Computed values

[DFT-r2SCAN] Y2OS2 (C2/m): atomic volume = 22.5 Å³/atom; vs lab value: Y2OS2 (P21/c): volume 19.20 Å³/atom (293 K, diffraction)
[DFT-HSE06] K2SnAs2Se6 (P-3): calculated bandgap energy = 1.35 eV
[DFT-r2SCAN] ScCoSi (Pnma): maximum local magnetic moment = 0.59 Bohr magnetons, μ_0M_s = 0.00 T, Fermi-level spin polarization magnitude = 0.00 %, min(E_non-FM) − E_FM = -6 meV per magnetic atom
[DFT-r2SCAN] In6WO12 (R-3), NM calculation: atomic volume = 12.3 Å³/atom; vs lab value: In6WO12 (R-3): volume 12.19 Å³/atom (diffraction)